Computed values

cubic K2PbCuBr6 (#225) by PET-OMat-S (machine-learned potential) -> compression modulus 25 GPa
tetragonal NbZrO4 (#115), under biaxial strain of +2.4% in the (001) plane, other dimensions fixed by PBE (remark: doubtful: the average over energy may be far from the value at the Fermi level itself, and can even change the other way) -> mean density of states in a window of roughly ±0.2 eV centred on EF 0.648 states/eV per atom
ZnO, +1.2% strain applied along the [0001] axis by r2SCAN -> average volume per atom 11.9 A^3/atom; vs experimental value: unstrained ZnO (P63mc): volume 11.90 Å³/atom (298 K, diffraction)
ilmenite-type MgGeO3 by LDA -> elastic stiffness constant C33 309.1 GPa, elastic stiffness constant C44 93.37 GPa, Hill-averaged Poisson ratio 0.264, polycrystalline longitudinal elastic wave velocity vl 8.100 km s⁻¹, S-wave velocity of the polycrystalline material 4.584 km s⁻¹, ΘD (elastic) 717.3 K; vs experimental value: longitudinal speed of sound 7.97 km/s (ilmenite structure, polycrystal), transverse speed of sound 4.21 km/s (ilmenite structure, polycrystal)
ferroelectric orthorhombic HfO2 by PBE (remark: without LO-TO splitting) -> highest Γ-point phonon frequency 720 cm^-1; vs experimental value: HfO2 (P21/c): highest zone-centre phonon 773 cm⁻¹ (Raman scattering)
monoclinic ordered Ge0.75Sn0.25 (#8) by SCAN -> calculated band gap Eg 0.00 eV
cubic Na3CrO3 (#198) by PBE+U -> magnetization M 0.43 μB per atom
tetragonal MgCdCu2O4 (#99) by r2SCAN+rVV10 -> mass per unit volume 5.370 g/cm^3, avg. NN distance rNN 1.987 Å, unit-cell parameter a 3.893 Å, cell parameter along the c axis 6.688 Å, Cu-site bond length averaged over the 4 nearest neighbours 1.960 Å
GeSe, 2D slab by HSE06@PBE -> ionization potential 4.39 eV
cubic MnAu (#221) by r2SCAN (remark: not the ground state) -> average volume per atom 16.6 A^3/atom
monoclinic FePS3 (#12), (001) biaxial strain, ε = -1.2% by optB88-vdW (remark: not the ground state) -> maximum atom-resolved spin moment 3.251 μ_B, total energy per atom referenced to zero strain 2.818 meV atom⁻¹, half-trace of the in-plane stress tensor (compression negative) -1.909 GPa; vs experimental value: unstrained FePS3 (monoclinic layered, C2/m): ordered moment 4.52 μB (single crystal, for Fe, 2 K, single-crystal neutron diffraction)
tetragonal Zn4GeSiO8 (#82) by r2SCAN -> heat of formation -1.99 eV/atom
orthorhombic TaV3O8 (#65) by PET-OMat-S (machine-learned potential) (remark: without LO-TO splitting) -> highest Γ-point phonon frequency 814 cm^-1
PdCo2Pt3Ni2 (P4mm) by WC -> magnetization M 0.83 μB per atom
Nd2CuO4 (I4/mmm), -1.5% biaxial strain in the (001) plane by HSE06 -> magnetization M 0.79 μB per atom
zincblende GaN (#216) by HSE06 -> calculated band gap Eg 2.79 eV; vs experimental value: band gap 3.3 eV (zincblende, 0 K)